Simulation summary

crystal, space group, experiment, theory, density ρ [g/cm^3], average nearest-neighbor distance [angstrom], cell parameter a [angstrom], ⟨d⟩ from the In site to its 4 NNs [angstrom]
CuInCr₄S₈, #216, "a = 10.06 Å (A-site ordered cubic spinel, 300 K, synchrotron powder XRD)", DFT (PBE), 4.121, 2.395, 10.12, 2.461